Calculated properties

Formula  Symmetry  Case  Theory  Remark  Result  observed
WRhNi6 (1 0 0)  I4/mmm  7.3 Å thick layer  hybrid DFT (HSE06)  -  density of states within about 0.2 eV of the Fermi energy 0.342 states/eV per atom; spin polarisation of the electronic states near the Fermi level 25.84 %; maximum site-projected spin moment 1.038 μ_B  -
Pt7Cu4 (0 1 0)  P-1  4.6 Å thick layer  rMS-RPBEl  -  density of states within about 0.2 eV of the Fermi energy 1.235 states/eV per atom  -
Y3AuZn2  P4/mmm  -  r2SCAN-L  -  density of states within about 0.2 eV of the Fermi energy 0.764 states/eV per atom  -
Pd2B  Pnnm  (110) surface, 13.8 Å film  r2SCAN+SOC  -  density of states within about 0.2 eV of the Fermi energy 0.280 states/eV per atom  -
SrPdNiZn  R3m  -  DFT-PBEsol  -  density of states within about 0.2 eV of the Fermi energy 0.443 states/eV per atom; ⟨v_F⟩ 5.640 10⁵ m/s; VRH shear modulus G 29.95 GPa; Hill-averaged Young's modulus 77.21 GPa; C11 145.8 GPa; C12 47.98 GPa  -
Ti6CBi2  I4/mmm  (101) surface, 19.4 Å film  DFT (r2SCAN)  doubtful: the average over energy may be far from the value at the Fermi level itself, and can even change the other way  density of states within about 0.2 eV of the Fermi energy 0.939 states/eV per atom  -
4H-Ag  P63/mmc  -  SCC-DFTB (tight binding)  -  density of states within about 0.2 eV of the Fermi energy 0.347 states/eV per atom; ⟨v_F⟩ 11.31 10⁵ m/s  -
TiCo2Si  -  (110) slab, thickness ≈ 8 Å  DFT (r2SCAN)  -  density of states within about 0.2 eV of the Fermi energy 0.408 states/eV per atom; spin polarisation of the electronic states near the Fermi level 12.90 %  -
PtPdCu2  -  (110) slab, thickness ≈ 8 Å  DFT (r2SCAN)  -  density of states within about 0.2 eV of the Fermi energy 1.355 states/eV per atom  -
La2AlSi (0 1 0)  P21/m  12.2 Å thick layer  hybrid DFT (HSE06)  -  density of states within about 0.2 eV of the Fermi energy 0.439 states/eV per atom  -
Co8Si  I4/mmm  (110) surface, 15.6 Å film  DFT (r2SCAN)  -  density of states within about 0.2 eV of the Fermi energy 0.647 states/eV per atom; spin polarisation of the electronic states near the Fermi level -52.54 %; maximum site-projected spin moment 1.923 μ_B  -
HfNbAu (1 0 0)  P4/nmm  8.5 Å thick layer  DFT-PBEsol  doubtful: the average over energy may be far from the value at the Fermi level itself, and can even change the other way  density of states within about 0.2 eV of the Fermi energy 0.816 states/eV per atom  -
Ba2Rh2Zn (11-20)  R-3m  6.7 Å thick layer  DFT (LDA)  -  density of states within about 0.2 eV of the Fermi energy 0.546 states/eV per atom  -
LaNiCuGa  R3m  (11-20) surface, 4.2 Å film  DFT-PBEsol  -  density of states within about 0.2 eV of the Fermi energy 0.998 states/eV per atom  -
Pd4As  P-421c  -  TM  -  density of states within about 0.2 eV of the Fermi energy 0.591 states/eV per atom  -
BaCo2N2  I4/mcm  (101) surface, 7.5 Å film  vdW-DF2  -  density of states within about 0.2 eV of the Fermi energy 0.505 states/eV per atom  -
L12 Mn3Sb (1 1 1)  -  8.7 Å thick layer  rev-vdW-DF2  -  density of states within about 0.2 eV of the Fermi energy 1.373 states/eV per atom; spin polarisation of the electronic states near the Fermi level -29.06 %; maximum site-projected spin moment 2.974 μ_B  -
CaPt2Ga2 (1 0 0)  I4/mmm  4.1 Å thick layer  r2SCAN+rVV10  doubtful  density of states within about 0.2 eV of the Fermi energy 0.571 states/eV per atom  -
Pd8SnAs2 (1 0 0)  P-1  4.5 Å thick layer  r2SCAN+D3(BJ)-ATM  -  density of states within about 0.2 eV of the Fermi energy 0.365 states/eV per atom  -
YbMn2Ge2  I4/mmm  -  PBEsol+SOC  4f moments left out  density of states within about 0.2 eV of the Fermi energy 0.624 states/eV per atom; maximum site-projected spin moment 2.103 μ_B; maximum absolute local orbital moment 0.017 μ_B  ordered moment = 3.03 μB (powder, for Mn, 10 K, neutron diffraction)
CaMg3  P63/mmc  -  DFT (r2SCAN)  -  density of states within about 0.2 eV of the Fermi energy 0.563 states/eV per atom  -
Mg3Pd  -  (11-20) slab, about 12 Å thick, with lithium in place of the outermost magnesium  rev-vdW-DF2  doubtful  density of states within about 0.2 eV of the Fermi energy 0.408 states/eV per atom  -
Ag3Al (11-20)  P-6m2  4.3 Å thick layer  AM05  doubtful  density of states within about 0.2 eV of the Fermi energy 0.543 states/eV per atom  -
Ti2TaIr  -  (110) slab, about 9 Å thick, with cobalt in place of the outermost iridium  DFT (r2SCAN)  -  density of states within about 0.2 eV of the Fermi energy 0.849 states/eV per atom  -
TaNb11  Immm  (001) surface, 4.9 Å film  r2SCAN+SOC  -  density of states within about 0.2 eV of the Fermi energy 0.771 states/eV per atom  -
TiCoGe2 (1 0 0)  P4/nmm  7.4 Å thick layer  DFT-PBEsol  -  density of states within about 0.2 eV of the Fermi energy 0.615 states/eV per atom  -
Y3Pt2AgIn3 (10-10)  P-62m  20.0 Å thick layer  DFT-PBEsol  doubtful  density of states within about 0.2 eV of the Fermi energy 0.587 states/eV per atom  -
NiAgCu3  R3m  (11-20) surface, 6.5 Å film  DFT (r2SCAN)  -  density of states within about 0.2 eV of the Fermi energy 0.463 states/eV per atom; spin polarisation of the electronic states near the Fermi level -31.83 %; maximum site-projected spin moment 0.914 μ_B  -
Pd2PtGe2 (0 1 0)  Cmc21  20.4 Å thick layer  r2SCAN+SOC  -  density of states within about 0.2 eV of the Fermi energy 0.287 states/eV per atom  -
La2Ir2Pt2P3 (1 0 0)  I-4m2  8.2 Å thick layer  hybrid DFT (HSE06)  -  density of states within about 0.2 eV of the Fermi energy 0.361 states/eV per atom  -
MgTi4Rh5 (1 1 0)  P4/mmm  4.4 Å thick layer  DFT-PBEsol  -  density of states within about 0.2 eV of the Fermi energy 0.745 states/eV per atom  -
CmAs  Fm-3m  (001) surface, 14.5 Å film  DFT-PBEsol  -  density of states within about 0.2 eV of the Fermi energy 0.163 states/eV per atom; spin polarisation of the electronic states near the Fermi level 21.41 %; maximum site-projected spin moment 6.666 μ_B  -